Crystal & Symmetry & Case & Theory & Remark & Result & lab value \\
\hline
Na$_{2}$HCl & R$\bar{3}$m & (10$\bar{1}$0)-plane biaxial strain: +1% & DFT (PBE) & - & unit-cell parameter a 3.763 Å; unit-cell edge length c 18.69 Å; density 1.776 g cm⁻³; average nearest-neighbor distance 2.604 Å; shortest Na–neighbor distance in the first coordination shell 2.546 Å; maximum first-shell bond length around sodium 2.787 Å & - \\
Ba2ZrPbO6 & P4/mmm & -1% biaxial strain in the (110) plane & DFT (PBEsol) & - & CBM effective mass 0.29 m0 & - \\
MgSnN$_{2}$ & P3m1 & - & PET-OMat-S (machine-learned potential) & without LO-TO splitting & ω$_{max}$(Γ) 629 1/cm & - \\
Fe & Fm$\bar{3}$m & - & DFT (PBE) & doubtful & electronic density of states at the Fermi level N(E$_{F}$) 1.724 states/eV per atom; average Fermi velocity 3.599 10⁵ m/s & - \\
ZnTi$_{2}$P$_{2}$Cl$_{2}$ & Cm & - & DFT (PBEsol) & - & cell volume per atom 19.0 Å³ per atom & - \\
rocksalt InSe & Fm$\bar{3}$m & - & rev-vdW-DF2 & - & bulk elastic modulus 52 GPa & bulk modulus 51.2 GPa (rock-salt, high-pressure phase, equation of state extrapolated to zero pressure, powder XRD) \\
MgSnZn$_{2}$O$_{4}$ & P$\bar{4}$2m & pressurized to 8 GPa & WC & doubtful & hole effective mass (harmonic mean over directions) 1.605 m0 & - \\
ordered NiGe$_{0.625}$Si$_{0.375}$ & Pm & - & DFT (PBE) & - & electronic density of states near the Fermi level (within about 0.4 eV) 0.313 states/eV per atom & - \\
Ti$_{7}$C$_{3}$N$_{4}$ & I4mm & pressurized to 3 GPa & DFT (PBEsol) & - & electronic density of states near the Fermi level (within about 0.4 eV) 0.313 states/eV per atom & - \\
TlNbCGe & R3m & - & PET-MAD-S 1.6 (machine-learned potential) & - & formation energy per atom 0.41 eV atom⁻¹ & - \\
Cu & Fm-3m & - & DFT (PBEsol) & - & cell volume per atom 11.2 Å³ per atom & volume 11.50 Å³/atom (diffraction) \\
MoSeTe & - & sheet, +0.75% uniaxial strain in its plane, at right angles to a shortest lattice vector & PET-OMat-S (machine-learned potential) & without LO-TO splitting & ω$_{max}$(Γ) 315 1/cm & - \\